Calculated properties

Calculations on AgPd5Al4 (P4/mmm) with r2SCAN meta-GGA yield a heat of formation of -0.8 eV per atom.
With MGGAC, we obtain for CaBiO3 (R3) (remark: doubtful) a me* of 3.99 mₑ.
Calculations on MgBiO3 (R3) with r2SCAN meta-GGA yield a heat of formation of -1.8 eV per atom.
Calculations on Zr4Pt4PbGeSn2 (Cm) with MGGAC yield a calculated Eg of 0.9 eV.
With HISS, we obtain for Hg2Cd3S4Se (R3m) (+1% biaxial strain in the (0001) plane) a calculated direct band gap of 1.155 eV, an energy difference ΔE with respect to the unstrained lattice of 1.667 meV atom⁻¹ and an average in-plane normal stress (+ tensile, − compressive) of 1.027 GPa.
With GW (G0W0 from r2SCAN), we obtain for InAl3P3Sb (P3m1) a calculated Eg of 1.3 eV.
In experiments on unstrained Co2MnGa (L21, Fm-3m), the ordered moment is 3 μB (for Mn). Calculations on full-Heusler Co2MnGa (biaxially strained by +2% in the (111) plane, cell otherwise fixed) with TPSS yield a D(E) averaged from about 0.2 eV below to about 0.2 eV above EF of 0.628 states/eV per atom, a mean Fermi speed of 1.945 10⁵ m/s, a spin polarization near the Fermi level of 59.04 % and a largest local magnetic moment (spin contribution) of 2.756 μB.
With HSE06 hybrid DFT, we obtain for LaAu4ZnIn (I-4m2) (in the SrAu4ZnIn lattice) a D(E) averaged from about 0.2 eV below to about 0.2 eV above EF of 0.358 states/eV per atom.
With TM, we obtain for SrCu3O4 (Cmmm) (-1% [010] uniaxial strain) a D(E) averaged from about 0.2 eV below to about 0.2 eV above EF of 0.391 states/eV per atom and a largest local magnetic moment (spin contribution) of 0.000 μB.
With DFT (PBEsol), we obtain for LiCuGa2Se2S2 (C2) a me* of 0.16 mₑ.
With MACE-MPA-0 (machine-learned potential), we obtain for Mg3Zn4O7 (R3m) a softest optical mode frequency at q = 0 (negative if unstable) of 48.37 1/cm.
With DFT-LDA, we obtain for FeCN2 (iron carbodiimide) (P-6m2) a D(E) averaged from about 0.4 eV below to about 0.4 eV above EF of 0.425 states/eV per atom and a largest local magnetic moment (spin contribution) of 3.394 μB.
With PBEsol+DMFT, we obtain for PtNi2Ga (P4/mmm) a largest lasting magnetic moment of any d shell in the paramagnetic regime of 0.212 μB, a largest instantaneous d-shell moment m_inst of 1.026 μB and a mass enhancement factor of 1.772.
Calculations on NaLi2Au3C6 (R32) with DFT (PBEsol) yield a static dielectric constant κ of 8.
With DFT (PBEsol), we obtain for Hf4RhZn (P4/mmm) a room-temperature resistivity of 27 uOhm cm.
As measured, Sc2Co (I4/mcm) has a volume of 19.04 Å³/atom (diffraction). With BLYP, we obtain for Sc2Co (I4/mcm) an average volume per atom of 19 Å³/atom.
With r2SCAN+SOC, we obtain for Zr6CuAg (Pm-3) an average volume per atom of 21 Å³/atom.
Calculations on BaSrCu3O5 (Amm2) with DFT (PBEsol) yield a D(E) averaged from about 0.2 eV below to about 0.2 eV above EF of 0.328 states/eV per atom.
Calculations on Co5Al3 (Im-3m) with MACE-MPA-0 (machine-learned potential) yield a polycrystalline longitudinal elastic wave velocity vl of 6.746 km/s, a S-wave velocity of the polycrystalline material of 3.781 km/s and a Debye temperature (elastic) of 556.4 K.
With N12, we obtain for MgRh5 (P-62m) (-1% equibiaxial strain in (0001)) an average volume per atom of 14 Å³/atom.
With r2SCAN meta-GGA, we obtain for Mo3Si4 (I4/mmm) a heat of formation of -0.4 eV per atom.
With optB88-vdW, we obtain for CsIn5Bi2 (P3m1) (in the CsNa5Bi2 lattice) a D(E) averaged from about 0.2 eV below to about 0.2 eV above EF of 0.620 states/eV per atom.
With r2SCAN meta-GGA, we obtain for Y2ZnAl (P4/mmm) an average volume per atom of 23 Å³/atom.
With r2SCAN+rVV10, we obtain for NbWHfC3 (P3m1) a heat of formation of -0.1 eV per atom.
With DFT-LDA, we obtain for MgSiP2 (magnesium silicon phosphide) (Cm) a heat of formation of -0.4 eV per atom.
With DFT (PBEsol), we obtain for NbRu2In (Fm-3m) a heat of formation of -0.3 eV per atom.
Calculations on Li4CuNBr2 (Immm) with MACE-MPA-0+D3(BJ) (machine-learned potential) yield a bulk modulus B of 36 GPa.
Calculations on ordered Hf0.5Ti0.5GeSi (C2) with DFT (PBEsol) yield an average volume per atom of 16 Å³/atom.
Calculations on In2Al3P4As (R3m) with r2SCAN meta-GGA (remark: without LO-TO splitting) yield a highest optical phonon frequency at Γ of 445 1/cm.
With r2SCAN meta-GGA, we obtain for NiPSe3 (nickel phosphorus triselenide) (C2/m) (+3.6% equibiaxial strain in (001)) (remark: not the ground state) a largest local magnetic moment (spin contribution) of 1.391 μB.
Calculations on SbAlSe3 (R3m) with HSE06+D3 yield a calculated Eg of 0.9 eV.
Calculations on CdSiN2 (I-42d) (-0.75% equibiaxial strain in (001)) with DFT (PBEsol) yield an average volume per atom of 12 Å³/atom.